Calculated properties

According to PBE, Be10ZnCdO12 [P1, no. 1] ((010)-plane biaxial strain: +3%, cell clamped out of plane) (remark: doubtful) has a directionally averaged hole effective mass (harmonic mean) of 1.617 m0.

At the HSE06@PBE level, InAlAsSb [Pmm2, no. 25] shows a calculated direct band gap of 0.761 eV.

At the MACE-MPA-0+D3(BJ) (machine-learned potential) level, Al4PAs2Sb [P3m1] shows an isotropic shear modulus μ (Hill approximation) of 33.30 GPa, an E_VRH of 88.19 GPa, a C11 of 123.6 GPa, a C12 of 62.14 GPa, a C13 of 55.86 GPa and a C33 of 161.7 GPa.

At the r²SCAN level, CdSn2O3 [C2/m, no. 12] shows a calculated bandgap of 1.40 eV.

According to MACE-MPA-0 (machine-learned potential), Sc2PbZrO6 [Pmn21, no. 31] (remark: without LO-TO splitting) has a maximum zone-center phonon frequency (no LO-TO splitting) of 601 1/cm.

According to PBEsol, ScZnAlO4 [R3m] has a cell parameter a of 3.214 Å, a lattice constant c of 25.23 Å, a crystallographic density Dx of 4.444 g cm⁻³, a mean distance to the closest neighbouring atom of 1.924 Å, a distance from oxygen to the closest atom in its first coordination shell of 1.856 Å and a longest center-to-vertex distance in the O coordination polyhedron of 2.124 Å.

According to r²SCAN, platinum (Pt) has a mean atomic volume of 15.3 Å^3/atom. Measurements on Pt (Fm-3m) find a volume of 15.09 Å³/atom (diffraction).

At the SCAN level, KScSiO4 [P63, no. 173] (using the KAlSiO4 cell parameters) shows a directionally averaged hole effective mass (harmonic mean) of 2.945 m0.

According to RPBE, CuMgSe2 [R3m, no. 160] (-1% axial strain in the [0001] direction) has a mean atomic volume of 25.6 Å^3/atom.

According to PET-OMat-S (machine-learned potential), NaCl-type silver monofluoride has a bulk modulus B0 of 57 GPa. As measured, AgF (Fm-3m) has a bulk modulus of 61 GPa (6-coordinated).

According to PBE+D3(BJ), YTaSe2Te2 [P-6m2] (on the lattice of YVSe2Te2) has a density of electronic states g(E) within roughly 0.4 eV on either side of the Fermi level of 0.728 states/eV per atom.

At the MACE-MPA-0 (machine-learned potential) level, Rh2CuAl2 [P3m1] shows an isotropic shear modulus μ (Hill approximation) of 36.00 GPa, an E_VRH of 99.61 GPa, a C11 of 204.3 GPa, a C12 of 125.7 GPa, a C13 of 91.67 GPa and a C33 of 258.5 GPa.